Simulation summary

r²SCAN run on MgTeO4 (P2/c) finished: density = 5.43 g/cm³, cohesive energy = 4.33 eV/atom
r²SCAN+rVV10 run on Al(SeO3)Br·6H2O (R3) finished: volume = 10 Å³ per atom
r²SCAN+rVV10 run on Li2FeN2 (Ibam), no spin finished: shear modulus = 59.4 GPa, Young's modulus = 151 GPa
r²SCAN run on Mg2TiH6 (Immm) finished: magnetic moment = 0.0 μB per atom
HSE06 run on Ba3CdHf4O12 (I4/mmm) finished: calculated least direct gap = 4.79 eV, density = 8.44 g/cm³, energy above competing phases = 51 meV/atom
r²SCAN run on UNi2Si2 (I4/mmm) finished: density = 9.15 g/cm³, energy above competing phases = -98 meV/atom, cohesive energy = 5.52 eV/atom, states at Fermi level = 0.56 per eV per atom
PBE run on LaIrSi (P2_13) finished: magnetic moment = 0.0 μB per atom
r²SCAN+U run on CsFeTiO4 (R32) finished: volume = 21 Å³ per atom
r²SCAN+U run on CsFeO2 (Pnma) finished: largest atomic moment = 3.66 μB, magnetisation = 0.00 T, lead of parallel spins over the best other order = -357.1 meV per magnetic atom; vs experiment: CsFeO2 (Pbca): ordered moment 3.9 μB (for Fe, neutron powder diffraction)
PBE run on Se (C2/c) finished: density = 4.68 g/cm³, energy above competing phases = 127 meV/atom, cohesive energy = 2.50 eV/atom, states at Fermi level = 0.01 per eV per atom; vs experiment: Se (P3121): cohesive energy 227 kJ/mol (atomisation energy); Se (trigonal gray, P3121): density 4.8088 g/cm³ (X-ray density)
PBE run on U2CrMn3 (Ama2) finished: calculated band gap = 0.0 eV
optB86b-vdW run on P2S2I4 (C2/m) finished: calculated band gap = 1.3 eV